Simulation summary

## SnPd₂ (space group P6̄2m)
BEEF-vdW results
remark: doubtful: it includes the strain energy of another functional's geometry
E_f: -0.5 eV atom⁻¹

## HfSnS4 (space group Imma)
r²SCAN results
E_f: -1.1 eV atom⁻¹

## SnZn₈Sr₄GeSi₆ (space group I4̄2m)
BEEF-vdW results
remark: doubtful: it includes the strain energy of another functional's geometry
E_f: -0.3 eV atom⁻¹

## Ag₁₀AuPt (space group Cm)
r2SCAN-L results
remark: doubtful: it includes the strain energy of another functional's geometry
E_f: 0.0 eV atom⁻¹

## NiVBaAsP (space group C222₁)
PET-OMat-S (machine-learned potential) results
E_f: -0.8 eV atom⁻¹

## MgAg2GeS4 (space group Pmn21)
r²SCAN results
E_f: -0.7 eV atom⁻¹

## NbW2 (space group Cmmm)
PET-MAD-S 1.6 (machine-learned potential) results
E_f: 0.0 eV atom⁻¹

## Ag₃Rb₂CsSb₂ (space group R3̄m)
PBEsol+D3(BJ) results
remark: doubtful: it includes the strain energy of another functional's geometry
E_f: -0.2 eV atom⁻¹

## GeSb2Te4 (space group R-3m)
GGA-PBEsol results
E_f: 0.0 eV atom⁻¹
experiment: formation enthalpy -79.14 kJ/mol (layered tetradymite-like, 298 K, silver-saturated, extrapolated from 455-505 K, EMF of galvanic cells)

## PdPt₂IrSi₄ (space group Pm)
PET-MAD-S 1.6 (machine-learned potential) results
E_f: -0.7 eV atom⁻¹

## Ti8Co5Ir3 (space group I4/mmm)
GGA-PBEsol results
E_f: -0.6 eV atom⁻¹

## GaIn₂La₃ (space group P3̄m1)
LDA results
remark: doubtful: it includes the strain energy of another functional's geometry
E_f: -0.5 eV atom⁻¹

## Al₄Co₆MoTi (space group I4/mmm)
r²SCAN results
E_f: -0.4 eV atom⁻¹

## Al₂TaTi₃C₂ (space group P3m1)
r²SCAN results
E_f: -0.8 eV atom⁻¹

## PdRbCsH₄ (space group I4̄m2)
AM05 results
E_f: -0.3 eV atom⁻¹

## Sb₄Se₃Te₃ (space group Immm)
HSE results
remark: doubtful: it includes the strain energy of another functional's geometry
E_f: 0.1 eV atom⁻¹

## PbCa (space group P4/mmm)
PET-OMAD-S (machine-learned potential) results
E_f: -0.6 eV atom⁻¹
experiment: formation enthalpy -119.7 kJ/mol

## Pd₂RhFe₃ (space group Cmmm)
MACE-MPA-0 (machine-learned potential) results
E_f: 0.0 eV atom⁻¹

## PtSe2Br2 (space group C2/m)
rVV10 results
E_f: -0.5 eV atom⁻¹

## Al7P4As3 (space group R3)
GGA-PBEsol results
E_f: -0.5 eV atom⁻¹

## Rb3LaCl6 (space group C2/m)
TM results
remark: doubtful: it includes the strain energy of another functional's geometry
E_f: -2.2 eV atom⁻¹

## Ni₄GeSi (space group Pmn2₁)
LDA results
remark: doubtful: it includes the strain energy of another functional's geometry
E_f: -0.5 eV atom⁻¹

## NbHf₂C₃ (space group I4/mmm)
GGA-PBEsol results
E_f: -0.9 eV atom⁻¹

## Sr₂Si (distrontium silicide) (space group Pnma)
rSCAN results
remark: doubtful: it includes the strain energy of another functional's geometry
E_f: -0.4 eV atom⁻¹
experiment: formation enthalpy -119.1 kJ/mol (powder, 298 K, Knudsen effusion mass spectrometry and weight loss)

## Cs₂GeCl₄Br₂ (space group I4/mmm)
AM05 results
E_f: -1.5 eV atom⁻¹

## TiIrGe (space group Pnma)
SevenNet-l3i5 (machine-learned potential) results
E_f: -0.7 eV atom⁻¹

## AlAg₂La₈ (space group C2/m)
r2SCAN+SOC results
E_f: -0.2 eV atom⁻¹

## NbZrCGe (space group P3̄m1)
r2SCAN+rVV10 results
remark: doubtful: it includes the strain energy of another functional's geometry
E_f: -0.8 eV atom⁻¹

## GaZr₄C₂P (space group P6̄m2)
HSE results
remark: doubtful: it includes the strain energy of another functional's geometry
E_f: -1.1 eV atom⁻¹

## CoPt4Cu5 (space group P-1)
r2SCAN+rVV10 results
E_f: -0.1 eV atom⁻¹

## Sc2Zr3N4 (space group P-3m1)
MACE-MPA-0 (machine-learned potential) results
E_f: -1.7 eV atom⁻¹

## Cu₈La₄Ge₂SbP₅ (space group Fmm2)
MACE-MPA-0 (machine-learned potential) results
E_f: -0.7 eV atom⁻¹